DFT results

Crystal, Symmetry, Case, observed, Theory, Remark, Result
dolomite CaMgC2O6, R-3, -, -, vdW-DF-C09, -, theoretical max. energy gap near EF 5.061 eV; theoretical gap between the highest occupied and lowest unoccupied levels 5.061 eV
rhombohedral Al2NP, R3m, "neutral P-site vacancy (VP), supercell of 28 atoms", -, HSE06, doubtful, theoretical max. energy gap near EF 0.595 eV
hexagonal AgCuAl2O4, P-6m2, "neutral Ag-site vacancy (VAg), supercell of 32 atoms", -, PBE+D3, -, theoretical max. energy gap near EF 1.940 eV; theoretical gap between the highest occupied and lowest unoccupied levels 0.000 eV
trigonal ordered In0.5Ga0.5N, P3m1, "neutral Ga on the In site (GaIn), supercell of 36 atoms", "In0.5Ga0.5N (alloy, wurtzite, P63mc): band gap = 1.75 eV (film, 295 K, optical absorption)", PBEsol, doubtful, theoretical max. energy gap near EF 0.374 eV
trigonal WSSe, P3m1, -, "WSSe (P3m1): optical gap = 1.89 eV (film, 1 layer, 4 K, reflectance contrast and photoluminescence)", HSE06@PBE, -, theoretical max. energy gap near EF 1.014 eV; theoretical gap between the highest occupied and lowest unoccupied levels 1.014 eV
ilmenite-type MnGeO3, R-3, "Bi substituting for Ge, 1 in 8", -, SCAN, -, theoretical max. energy gap near EF 1.279 eV; theoretical gap between the highest occupied and lowest unoccupied levels 0.000 eV
zinc-blende SnC, F-43m, "N substituting for C, 1 in 16", -, PBE+D3(BJ), -, theoretical max. energy gap near EF 0.869 eV; theoretical gap between the highest occupied and lowest unoccupied levels 0.000 eV
orthorhombic barium bromide, -, -, -, HSE06@PBE, -, theoretical max. energy gap near EF 5.416 eV; theoretical gap between the highest occupied and lowest unoccupied levels 5.416 eV